hexagonal UHg₂ (P6/mmm, hexagonal) was studied in DFT (r2SCAN), where its average volume per atom equals 23.2 Å³/atom. As measured, it has a volume of 23.00 Å³/atom (diffraction).
Within rev-vdW-DF2, rhombohedral ScGe₃BiTe₆ (R3m, rhombohedral) (P = 4 GPa) is found to have an average volume per atom of 27.0 Å³/atom.
trigonal Hf₄ZrS₅Se₅ (P3m1, trigonal) was studied in rVV10, where its average volume per atom equals 24.3 Å³/atom.
Within DFT-PBEsol, hexagonal NdRh₆Ge₄ (P6̄m2, hexagonal) (P = 16 GPa) is found to have an average volume per atom of 14.3 Å³/atom.
KAcCl4 (R-3m) was studied in DFT (r2SCAN), where its average volume per atom equals 31.7 Å³/atom.
VW2Si6 (Immm) was studied in DFT (r2SCAN), where its average volume per atom equals 13.2 Å³/atom.
Within DFT-PBEsol, rhombohedral InGaAl₂Sb₄ (R3m, rhombohedral) is found to have an average volume per atom of 30.4 Å³/atom.
orthorhombic C₂H₃P (Cmc2₁, orthorhombic) (P = 1.5 GPa) was studied in vdW-DF-C09, where its average volume per atom equals 10.9 Å³/atom.
Within SevenNet-0 (machine-learned potential), trigonal Sc₂Ti₃N₄ (P3̄m1, trigonal) is found to have an average volume per atom of 11.4 Å³/atom.
Within hybrid DFT (HSE06), NaBa3Ta2O9 (P-3m1) is found to have an average volume per atom of 14.6 Å³/atom.
cubic double perovskite ScPb₂TaO₆ was studied in hybrid DFT (HSE06), where its average volume per atom equals 13.4 Å³/atom.
Within hybrid DFT (HSE06), Ti2SiCrC4 (P3m1) is found to have an average volume per atom of 11.8 Å³/atom.
Within r2SCAN+D4, moschelite (mercurous iodide) (P = 0.5 GPa) is found to have an average volume per atom of 35.1 Å³/atom. In the lab, HgI (I4/mmm) at ambient pressure shows a volume of 35.39 Å³/atom (diffraction).
Within DFT-PBEsol, rhombohedral Ag₂Zn₃Al₃ (R32, rhombohedral) is found to have an average volume per atom of 15.6 Å³/atom.
Within GFN1-xTB (tight binding), Pb4CdSe5 (R-3m) is found to have an average volume per atom of 25.8 Å³/atom.
Mg14Si5O24 (Pbam) (-1% biaxial strain in the (001) plane) was studied in hybrid DFT (HSE06), where its average volume per atom equals 9.6 Å³/atom. In the lab, unstrained Mg14Si5O24 (Pbam) shows a volume of 9.72 Å³/atom (diffraction).
Br (I4/mmm) was studied in rev-vdW-DF2, where its average volume per atom equals 28.8 Å³/atom. When Br (Cmce) is measured, the volume is 31.89 Å³/atom (5 K, diffraction).
hexagonal ZrRuSi (P6̄2m, hexagonal) was studied in MACE-MPA-0 (machine-learned potential), where its average volume per atom equals 16.2 Å³/atom. As measured, ZrRuSi (P-62m) has a volume of 15.78 Å³/atom (diffraction).
monoclinic LiAlSiGeO₆ (P2, monoclinic) (-0.5% biaxial strain parallel to (010)) was studied in LAK, where its average volume per atom equals 13.8 Å³/atom.
orthorhombic La₂Pd₃Au₄ (Fmmm, orthorhombic) (-2% biaxial strain parallel to (100)) was studied in PET-OMat-S (machine-learned potential), where its average volume per atom equals 19.9 Å³/atom.
Within DFT-PBEsol, tetragonal K₃O₄F (I4/mmm, tetragonal) is found to have an average volume per atom of 17.1 Å³/atom.
Within PET-OMat-S+D3(BJ) (machine-learned potential), triclinic C₁₈H₄Cl₄As₄S₄ (P1̄, triclinic) is found to have an average volume per atom of 15.6 Å³/atom.
rhombohedral In₄Al₃NAs₆ (R3m, rhombohedral) was studied in DFT-PBEsol, where its average volume per atom equals 24.0 Å³/atom.
Within DFT (r2SCAN), tetragonal LiCu₈ (I4/mmm, tetragonal) is found to have an average volume per atom of 11.5 Å³/atom.
trigonal PbTeWO₆ (P3, trigonal) was studied in DFT (r2SCAN), where its average volume per atom equals 15.2 Å³/atom.
trigonal Mo₃S₂Te₄ (P3m1, trigonal) (P = 3 GPa) was studied in r2SCAN+D3(BJ), where its average volume per atom equals 21.9 Å³/atom.
orthorhombic Ba₃Ge₂Si₂ (Immm, orthorhombic) (P = 6 GPa) was studied in DFT (r2SCAN), where its average volume per atom equals 26.2 Å³/atom.
La3Al15Si5O37 (Cc) was studied in DFT (r2SCAN) (remark: doubtful: the cell isn't fully relaxed), where its average volume per atom equals 10.2 Å³/atom.
Within hybrid DFT (HSE06), tetragonal Li₂MgCdBi₂ (P4̄m2, tetragonal) is found to have an average volume per atom of 26.2 Å³/atom.
rhombohedral CH₆F₆N₃As (R3̄m, rhombohedral) (P = 3 GPa) was studied in r2SCAN+rVV10, where its average volume per atom equals 8.3 Å³/atom.
Within rVV10, trigonal Hf₄TiS₅Se₅ (P3m1, trigonal) (+2% biaxial strain parallel to (0001)) is found to have an average volume per atom of 24.3 Å³/atom.
Within DFT (r2SCAN), tetragonal ScHfGa (P4/nmm, tetragonal) is found to have an average volume per atom of 20.9 Å³/atom.